DFT results

We ran r²SCAN on Ga3AlBSb5 in Imm2 and found that its formation energy is 0.0 eV per atom.
We ran LDA on Mo3Ta2NbC6 in P-3m1, trigonal and found that its density of states within about 0.4 eV of the Fermi level is 0.470 states/eV per atom.
When RuCu in P4/mmm, tetragonal (on the lattice of RuIr) is calculated with LDA (remark: doubtful), the magnetic moment is 0.0 μB per atom.
When NbMoTe4 in P-6m2, hexagonal is calculated with rVV10, the formation energy is -0.3 eV per atom.
We ran PBEsol on V3MoSi2Ge2 in Pmm2 and found that its density is 6.750 g/cm³, its mean distance to the nearest neighbour is 2.531 Å, its lattice constant a is 2.973 Å, its lattice constant b is 7.715 Å, its lattice constant c is 4.828 Å and its mean distance from the V site to its 12 nearest neighbours is 2.710 Å.
When Ga2AlP2Sb in Cm, monoclinic is calculated with PBEsol (remark: doubtful), the mean electronic relative permittivity is 12.02 and the long-wavelength refractive index (mean over directions) is 3.466.
When ordered KBaAs0.5P0.5 in P-4m2, tetragonal is calculated with r²SCAN (remark: without LO-TO splitting), the highest zone-center phonon is 191 cm⁻¹.
When CaAuB in P-6m2, hexagonal is calculated with PET-OMat-S (machine-learned potential), the shear modulus (Hill average) is 28.18 GPa, the Young's modulus (Hill average) is 75.90 GPa, the elastic constant C11 is 131.8 GPa, the elastic constant C12 is 91.76 GPa, the elastic constant C13 is 56.96 GPa and the elastic constant C33 is 94.67 GPa.
When CuAl2AsS2 in I-4m2 is calculated with PET-OMAD-S (machine-learned potential), the bulk modulus is 81 GPa.
When ordered SnPtS1.5Se2.5 in Pm, monoclinic is calculated with r2SCAN+rVV10, the shear modulus (Hill average) is 21.96 GPa, the Young's modulus (Hill average) is 54.55 GPa and the Poisson's ratio (Hill average) is 0.242.
When CaYNi2As2 in P-3m1, trigonal is calculated with PBEsol, the elastic constant C33 is 116.0 GPa, the elastic constant C44 is 45.22 GPa, the Drude plasma energy (mean over directions) is 3.504 eV, the Drude plasma energy (in the basal plane) is 4.274 eV, the Drude plasma energy (along c) is 0.560 eV and the resistivity times mean free path, ρλ (mean over directions) is 23.46 10⁻¹⁶ Ω m².
When LaRh2Li4 in I4/mmm is calculated with PBEsol (remark: doubtful: the cell is unstable against strain in DFT), the elastic constant C11 is 43.46 GPa, the elastic constant C12 is 80.22 GPa, the elastic constant C13 is 51.89 GPa, the elastic constant C33 is 122.8 GPa and the elastic constant C44 is -6.53 GPa.
We ran r²SCAN on Pb3Zn2Se2Te3 in R3m, rhombohedral and found that its electron effective mass is 0.48 electron masses.
In experiments on unstrained MgMoN2 (P63/mmc), the volume is 9.68 Å³/atom (298 K, diffraction). We ran r²SCAN on rocksaline MgMoN2 (-1.5% biaxial strain in the (10-10) plane) and found that its volume is 9 Å³ per atom.
We ran r²SCAN on Al3PSb2 in I-4m2, tetragonal (at 6 GPa) (remark: doubtful: two programs disagree under PBEsol) and found that its mean lattice thermal conductivity at 300 K is 28.13 W/(m K), its lattice thermal conductivity across the c axis at 300 K is 31.91 W/(m K) and its mean lattice thermal conductivity at 300 K with a single isotope of each element is 28.49 W/(m K).
When Cs2LuAgBr6 in Fm-3m, cubic is calculated with HSE06, the density is 4.773 g/cm³, the mean distance to the nearest neighbour is 3.009 Å, the lattice constant a is 11.27 Å and the mean distance from the Lu site to its 6 nearest neighbours is 2.748 Å.